Q: What does r2SCAN meta-GGA give for PbCd3Se4 in Cm?
A: The lowest optical phonon frequency at Γ (imaginary shown as negative) is 26.14 cm⁻¹.

Task: estimate the HSE06 hybrid DFT result for monoclinic MoTiSiGe₃ in C2.
Answer: density of states within about 0.4 eV of the Fermi energy 0.286 states/eV per atom

Q: What does r²SCAN+D3(BJ) give for SC16 gallium arsenide (uniaxially strained by +1% along [001])?
A: The calculated bandgap energy is 0.00 eV.
Experiment gives unstrained GaAs (sphalerite, F-43m) a band gap of 1.43 eV (at Γ).

Task: estimate the r2SCAN meta-GGA result for tetragonal InHfZn in I4mm.
Answer: ρab (phonon-limited, 300 K) 15.83 μΩ·cm, phonon contribution to the c-axis resistivity at 300 K 47.74 μΩ·cm, electron-phonon coupling constant λ 0.443 and average distance an electron travels between collisions at 300 K 6.773 nm

Q: What does r2SCAN meta-GGA give for trigonal ScGa₃Al₂ in P3̄m1?
A: The density of states within about 0.2 eV of the Fermi energy is 0.213 states/eV per atom, the intraband plasma frequency ωp (E ∥ c) is 3.213 eV and the ρλ perpendicular to the c-axis is 21.30 10⁻¹⁶ Ω m².

Task: estimate the DFT (PBEsol) result for monoclinic SrMg₄S₅ in C2/m.
Answer: lowest optical phonon frequency at Γ (imaginary shown as negative) 99.07 cm⁻¹, ⟨ε∞⟩ 5.554 and mean long-wavelength refractive index 2.357

Task: estimate the DFT (PBEsol) result for rhombohedral LaGaF₆ in R3̄.
Answer: bulk modulus 5 GPa

Task: estimate the PET-OMat-S (machine-learned potential) result for triclinic In₄AlGaP₂Sb₄ in P1.
Answer: polycrystalline longitudinal sound velocity 4.022 km/s, transverse elastic wave velocity in the polycrystal 2.256 km/s and Debye temperature from elastic constants 238.8 K

Q: What does DFT (PBEsol) give for rhombohedral ScY₂P in R3̄m?
A: The bulk modulus is 49 GPa.

Task: estimate the HSE06 hybrid DFT result for orthorhombic Nb₃W₃Mo₃MnFe₂ in Imm2 (remark: doubtful).
Answer: volume per atom 15.6 Å³/atom

Q: What does EAM (force field) give for Mo3Cu in Immm (remark: doubtful: it relaxed to a cell whose proportions differ from the given one's by over 8%)?
A: The lowest optical phonon frequency at Γ (imaginary shown as negative) is 143.8 cm⁻¹.

Task: estimate the PET-OMAD-S (machine-learned potential) result for BeAg2SnTe4 in I-42m.
Answer: lowest optical phonon frequency at Γ (imaginary shown as negative) 41.64 cm⁻¹

Q: What does WC give for cubic silver in Fm3̄m (uniaxially strained by -2% along [110])?
A: The density of states within about 0.2 eV of the Fermi energy is 0.257 states/eV per atom, the average band velocity magnitude at EF is 14.52 10⁵ m/s, the intraband plasma frequency ωp (isotropic average) is 9.321 eV, the ρ × λ (directional average) is 8.364 10⁻¹⁶ Ω m², the strain energy Es is 1.909 meV per atom and the uniaxial stress (+ tensile, − compressive) is -2.346 GPa.
Experimentally, unstrained Ag (Fm-3m) has a plasma energy of 9 eV (approximate, Drude plasma energy).

Task: estimate the r2SCAN meta-GGA result for rhombohedral SrIrNiZn in R3m.
Answer: room-temperature resistivity 21.1 μΩ·cm

Q: What does r2SCAN meta-GGA give for marcasite-type FeSe2 in Pnnm (+1% biaxial strain in the (010) plane)?
A: The maximum first-shell Se–neighbour separation r_max is 2.547 Å and the out-of-plane strain normal to (010) is -0.261 %.

Q: What does GFN1-xTB (tight binding) give for trigonal NbWSSe₃ in P3m1 (remark: without LO-TO splitting)?
A: The highest optical phonon frequency at Γ is 402 cm⁻¹.

Task: estimate the AM05 result for monoclinic Pd₅Sn in C2/m.
Answer: formation energy -0.38 eV atom⁻¹

Task: estimate the r2SCAN meta-GGA result for tetragonal LaRhP in I4₁md (uniaxially strained by -1.6% along [110]).
Answer: volume per atom 20.4 Å³/atom

Task: estimate the HSE06 hybrid DFT result for Ruddlesden-Popper Ba₂RuO₄ (remark: without LO-TO splitting).
Answer: highest optical phonon frequency at Γ 578 cm⁻¹

Q: What does DFT (PBEsol) give for tetragonal YPt₃P in I4mm?
A: The lowest optical phonon frequency at Γ (imaginary shown as negative) is 93.28 cm⁻¹, the ρab (phonon-limited, 300 K) is 20.85 μΩ·cm, the phonon contribution to the c-axis resistivity at 300 K is 23.66 μΩ·cm, the electron-phonon coupling constant λ is 0.278 and the average distance an electron travels between collisions at 300 K is 8.500 nm.

Task: estimate the r2SCAN meta-GGA result for trigonal Ga₃PAs₂ in P3m1.
Answer: length of lattice vector a 3.955 Å, cell parameter along the c axis 9.692 Å, crystal density 4.933 g/cm³, average nearest-neighbour interatomic distance 2.404 Å, minimum distance from As to its nearest neighbors 2.433 Å and maximum first-shell As–neighbour separation r_max 2.453 Å

Task: estimate the HSE06 hybrid DFT result for tetragonal K₂Na₂SSe in P4mm.
Answer: calculated bandgap energy 3.15 eV

Q: What does optB88-vdW give for rhombohedral InGa₂Al₂P₅ in R3m (remark: doubtful: it includes the strain energy of another functional's geometry)?
A: The formation energy is -0.48 eV atom⁻¹.

Task: estimate the HSE12+SOC result for tetragonal MgLaAgSi₂ in I4̄m2.
Answer: density of states within about 0.2 eV of the Fermi energy 0.268 states/eV per atom

Task: estimate the PET-OMat-S (machine-learned potential) result for orthorhombic ordered Mg₀.₆Zn₀.₂Cd₀.₂ in Imm2 (at 1.5 GPa).
Answer: volume per atom 20.7 Å³/atom

Task: estimate the r2SCAN meta-GGA result for tetragonal BaB₂C₂ in I4/mcm (remark: doubtful).
Answer: Tr(κL)/3 at 300 K 32.45 W/mK, κph(300 K) perpendicular to the c axis 40.39 W/mK and directionally averaged lattice thermal conductivity at 300 K without isotope scattering 35.22 W/mK

Task: estimate the PET-OMAD-S (machine-learned potential) result for WGe2 in I4/mmm (+1.5% uniaxial strain along [100], other dimensions held) (remark: without LO-TO splitting).
Answer: highest optical phonon frequency at Γ 256 cm⁻¹

Q: What does DFT (PBEsol) give for orthorhombic gallium(III) selenide?
A: The volume per atom is 24.4 Å³/atom.
As measured, Ga2Se3 (Cc) has a volume of 24.56 Å³/atom (diffraction).

Q: What does PET-MAD-S 1.6 (machine-learned potential) give for SrPt3Ga2 in P6/mmm?
A: The volume per atom is 18.4 Å³/atom.

Q: What does HSE12 give for tetragonal CaMg₂Au₃ in P4/mmm?
A: The calculated bandgap energy is 0.00 eV.

Task: estimate the MS2 result for HfTaInAl in P4mm.
Answer: formation energy -0.18 eV atom⁻¹

Task: estimate the HSE06 hybrid DFT result for SbRh3 in Pm-3m (+2.4% biaxial strain in the (001) plane, other dimensions held).
Answer: density of states within about 0.2 eV of the Fermi energy 0.259 states/eV per atom, average band velocity magnitude at EF 4.854 10⁵ m/s, strain energy Es 27.07 meV per atom and average in-plane stress (tensile positive) 11.38 GPa